Relaxed structures from a DFT study of 2H-MoS2 (P63/mmc) with F on 1% of the S sites (3.7×10²⁰ cm⁻³); bulk layered crystal, periodic array of neutral dopants, at the undoped r2SCAN+rVV10 lattice

They can include metastable forms, forms that only their symmetry keeps from distorting, and reference structures, such as a clean host or a free molecule. Many lattices were held, and may come from another functional.

A doped cell (1 F, 50 Mo and 99 S atoms, net moment 1 μB), relaxed in r2SCAN+rVV10 on the undoped crystal's lattice:
150
Lattice="0 0 -12.4361 7.933 -13.7404 0 -7.933 -13.7404 0" pbc="T T T"
S 0 -23.816 -10.883
S -1.587 -21.068 -10.883
S 1.586 -21.069 -10.882
S -3.174 -18.32 -10.882
S -0.001 -18.32 -10.884
S 3.173 -18.321 -10.884
S -4.759 -15.571 -10.878
S -1.588 -15.572 -10.881
S 1.586 -15.572 -10.884
S 4.76 -15.571 -10.882
S -6.346 -12.825 -10.882
S -3.174 -12.825 -10.878
S -0.001 -12.824 -10.882
S 3.173 -12.824 -10.883
S 6.346 -12.825 -10.883
S -4.762 -10.076 -10.88
S -1.589 -10.076 -10.881
S 1.585 -10.076 -10.883
S 4.76 -10.076 -10.883
S -3.174 -7.328 -10.882
S -0.001 -7.327 -10.883
S 3.172 -7.327 -10.883
S -1.587 -4.579 -10.882
S 1.586 -4.578 -10.881
S -0.001 -1.831 -10.88
Mo -0.001 -25.648 -9.326
Mo -1.587 -22.901 -9.325
Mo 1.585 -22.901 -9.322
Mo -3.174 -20.152 -9.325
Mo -0.001 -20.152 -9.325
Mo 3.172 -20.152 -9.325
Mo -4.761 -17.404 -9.322
Mo -1.587 -17.404 -9.324
Mo 1.586 -17.404 -9.326
Mo 4.759 -17.404 -9.325
Mo -6.347 -14.655 -9.321
Mo -3.173 -14.656 -9.321
Mo -0.001 -14.656 -9.324
Mo 3.173 -14.656 -9.325
Mo 6.346 -14.655 -9.322
Mo -4.762 -11.909 -9.321
Mo -1.588 -11.908 -9.322
Mo 1.586 -11.908 -9.325
Mo 4.76 -11.908 -9.325
Mo -3.175 -9.16 -9.323
Mo -0.001 -9.16 -9.325
Mo 3.172 -9.16 -9.326
Mo -1.588 -6.412 -9.325
Mo 1.585 -6.411 -9.325
Mo -0.001 -3.663 -9.323
S -0.002 -23.82 -7.765
S -1.587 -21.069 -7.767
S 1.585 -21.068 -7.766
S -3.173 -18.321 -7.766
S 0 -18.32 -7.768
S 3.172 -18.32 -7.768
S -4.761 -15.572 -7.763
S -1.586 -15.573 -7.765
S 1.586 -15.573 -7.768
S 4.759 -15.571 -7.766
S -6.351 -12.822 -7.763
S -3.174 -12.824 -7.763
S 0 -12.824 -7.766
S 3.173 -12.824 -7.767
S 6.348 -12.821 -7.765
S -4.762 -10.077 -7.764
S -1.587 -10.075 -7.765
S 1.586 -10.075 -7.767
S 4.759 -10.076 -7.767
S -3.174 -7.327 -7.766
S -0.001 -7.328 -7.767
S 3.172 -7.328 -7.767
S -1.588 -4.58 -7.766
S 1.585 -4.58 -7.765
S -0.001 -1.83 -7.764
S -1.585 -22.913 -4.672
S 1.57 -22.943 -4.673
S -3.178 -20.154 -4.675
S -0.005 -20.156 -4.687
S 3.172 -20.16 -4.683
S -4.762 -17.398 -4.667
S -1.59 -17.403 -4.677
S 1.586 -17.404 -4.686
S 4.766 -17.4 -4.683
S -3.18 -14.652 -4.655
S -0.003 -14.654 -4.677
S 3.173 -14.651 -4.687
S 6.375 -14.621 -4.673
S -1.593 -11.909 -4.667
S 1.586 -11.903 -4.675
S 4.772 -11.904 -4.672
S -3.185 -9.173 -4.664
S -0.001 -9.162 -4.667
S 3.181 -9.165 -4.666
S -1.584 -6.414 -4.675
S 1.588 -6.411 -4.667
S 0.005 -3.648 -4.664
S -6.354 -14.605 -4.632
S -4.808 -11.928 -4.632
F -0.233 -25.514 -4.448
Mo -0.018 -23.834 -3.116
Mo -1.587 -21.072 -3.124
Mo 1.578 -21.08 -3.134
Mo -3.172 -18.324 -3.115
Mo 0.001 -18.323 -3.127
Mo 3.173 -18.32 -3.129
Mo -4.759 -15.582 -3.093
Mo -1.583 -15.575 -3.113
Mo 1.589 -15.572 -3.127
Mo 4.765 -15.559 -3.134
Mo -3.165 -12.821 -3.093
Mo 0.004 -12.824 -3.115
Mo 3.176 -12.822 -3.124
Mo 6.352 -12.8 -3.116
Mo -4.776 -10.085 -3.101
Mo -1.587 -10.079 -3.109
Mo 1.59 -10.077 -3.111
Mo 4.771 -10.083 -3.104
Mo -3.176 -7.33 -3.12
Mo 0 -7.328 -3.112
Mo 3.176 -7.331 -3.111
Mo -1.586 -4.577 -3.12
Mo 1.589 -4.578 -3.109
Mo 0 -1.814 -3.101
Mo -6.282 -12.861 -2.981
S 0.011 -25.655 -1.557
S -1.565 -22.899 -1.554
S 1.552 -22.902 -1.565
S -3.167 -20.157 -1.558
S 0.002 -20.155 -1.57
S 3.163 -20.155 -1.572
S -1.579 -17.41 -1.561
S 1.589 -17.406 -1.57
S 4.757 -17.394 -1.572
S 0.009 -14.66 -1.561
S 3.176 -14.657 -1.57
S 6.33 -14.626 -1.565
S 1.594 -11.912 -1.558
S 4.77 -11.928 -1.554
S -3.179 -9.156 -1.556
S 0.001 -9.16 -1.554
S 3.178 -9.163 -1.551
S -1.592 -6.409 -1.561
S 1.587 -6.413 -1.554
S -0.007 -3.662 -1.556
S -4.752 -17.419 -1.547
S -6.332 -14.704 -1.494
S -3.161 -14.664 -1.546
S -4.711 -11.897 -1.494
S -1.57 -11.908 -1.547

A doped cell (1 F, 50 Mo and 99 S atoms, net moment 1 μB), relaxed in r2SCAN+rVV10 on the undoped crystal's lattice:
150
Lattice="0 0 -12.4361 7.933 -13.7404 0 -7.933 -13.7404 0" pbc="T T T"
S 0 -23.817 -10.882
S -1.586 -21.069 -10.881
S 1.586 -21.069 -10.881
S -3.174 -18.321 -10.882
S 0 -18.321 -10.883
S 3.174 -18.321 -10.882
S -4.76 -15.572 -10.881
S -1.587 -15.572 -10.883
S 1.587 -15.572 -10.883
S 4.76 -15.572 -10.881
S -6.346 -12.824 -10.882
S -3.174 -12.825 -10.881
S 0 -12.824 -10.882
S 3.174 -12.825 -10.881
S 6.346 -12.824 -10.882
S -4.76 -10.077 -10.881
S -1.587 -10.076 -10.882
S 1.587 -10.076 -10.882
S 4.76 -10.077 -10.881
S -3.174 -7.329 -10.882
S 0 -7.328 -10.883
S 3.174 -7.329 -10.882
S -1.586 -4.58 -10.882
S 1.586 -4.58 -10.882
S 0 -1.832 -10.881
Mo 0 -25.649 -9.325
Mo -1.586 -22.902 -9.323
Mo 1.586 -22.902 -9.323
Mo -3.173 -20.153 -9.323
Mo 0 -20.152 -9.323
Mo 3.173 -20.153 -9.323
Mo -4.76 -17.404 -9.323
Mo -1.587 -17.404 -9.325
Mo 1.587 -17.404 -9.325
Mo 4.76 -17.404 -9.323
Mo -6.347 -14.655 -9.323
Mo -3.173 -14.656 -9.323
Mo 0 -14.656 -9.325
Mo 3.173 -14.656 -9.323
Mo 6.347 -14.655 -9.323
Mo -4.761 -11.909 -9.323
Mo -1.587 -11.908 -9.323
Mo 1.587 -11.908 -9.323
Mo 4.761 -11.909 -9.323
Mo -3.174 -9.161 -9.323
Mo 0 -9.16 -9.324
Mo 3.174 -9.161 -9.323
Mo -1.586 -6.412 -9.324
Mo 1.586 -6.412 -9.324
Mo 0 -3.664 -9.323
S 0 -23.821 -7.763
S -1.586 -21.07 -7.765
S 1.586 -21.07 -7.765
S -3.173 -18.32 -7.766
S 0 -18.32 -7.766
S 3.173 -18.32 -7.766
S -4.76 -15.572 -7.765
S -1.586 -15.573 -7.766
S 1.586 -15.573 -7.766
S 4.76 -15.572 -7.765
S -6.35 -12.822 -7.763
S -3.174 -12.824 -7.765
S 0 -12.825 -7.766
S 3.174 -12.824 -7.765
S 6.35 -12.822 -7.763
S -4.761 -10.077 -7.764
S -1.587 -10.076 -7.765
S 1.587 -10.076 -7.765
S 4.761 -10.077 -7.764
S -3.173 -7.328 -7.765
S 0 -7.328 -7.766
S 3.173 -7.328 -7.765
S -1.586 -4.58 -7.765
S 1.586 -4.58 -7.765
S 0 -1.83 -7.764
S -1.564 -22.942 -4.66
S 1.564 -22.942 -4.66
S -3.172 -20.161 -4.675
S 0 -20.158 -4.681
S 3.172 -20.161 -4.675
S -4.766 -17.399 -4.675
S -1.589 -17.406 -4.683
S 1.589 -17.406 -4.683
S 4.766 -17.399 -4.675
S -3.178 -14.654 -4.681
S 0 -14.654 -4.683
S 3.178 -14.654 -4.681
S -6.371 -14.616 -4.66
S 6.371 -14.616 -4.66
S -4.807 -11.908 -4.66
S -1.594 -11.905 -4.675
S 1.594 -11.905 -4.675
S 4.807 -11.908 -4.66
S -3.191 -9.171 -4.661
S 0 -9.161 -4.667
S 3.191 -9.171 -4.661
S -1.587 -6.412 -4.667
S 1.587 -6.412 -4.667
S 0 -3.643 -4.661
F 0 -25.649 -4.436
Mo 0 -23.837 -3.075
Mo -1.581 -21.072 -3.118
Mo 1.581 -21.072 -3.118
Mo -3.174 -18.321 -3.121
Mo 0 -18.321 -3.126
Mo 3.174 -18.321 -3.121
Mo -4.759 -15.566 -3.118
Mo -1.587 -15.572 -3.126
Mo 1.587 -15.572 -3.126
Mo 4.759 -15.566 -3.118
Mo -6.364 -12.814 -3.075
Mo -3.179 -12.828 -3.118
Mo 0 -12.823 -3.121
Mo 3.179 -12.828 -3.118
Mo 6.364 -12.814 -3.075
Mo -4.781 -10.089 -3.097
Mo -1.592 -10.079 -3.112
Mo 1.592 -10.079 -3.112
Mo 4.781 -10.089 -3.097
Mo -3.178 -7.331 -3.112
Mo 0 -7.328 -3.11
Mo 3.178 -7.331 -3.112
Mo -1.587 -4.574 -3.112
Mo 1.587 -4.574 -3.112
Mo 0 -1.807 -3.097
S -3.167 -20.151 -1.56
S 3.167 -20.151 -1.56
S 0 -20.148 -1.564
S -4.755 -17.4 -1.56
S -1.585 -17.404 -1.567
S 1.585 -17.404 -1.567
S 4.755 -17.4 -1.56
S -3.169 -14.659 -1.564
S 0 -14.658 -1.567
S 3.169 -14.659 -1.564
S -1.588 -11.914 -1.56
S 1.588 -11.914 -1.56
S -3.18 -9.164 -1.552
S 0 -9.164 -1.555
S 3.18 -9.164 -1.552
S -1.589 -6.411 -1.555
S 1.589 -6.411 -1.555
S 0 -3.656 -1.552
S 0 -25.649 -1.526
S -1.564 -22.894 -1.541
S 1.564 -22.894 -1.541
S -6.329 -14.64 -1.541
S 6.329 -14.64 -1.541
S -4.765 -11.932 -1.541
S 4.765 -11.932 -1.541
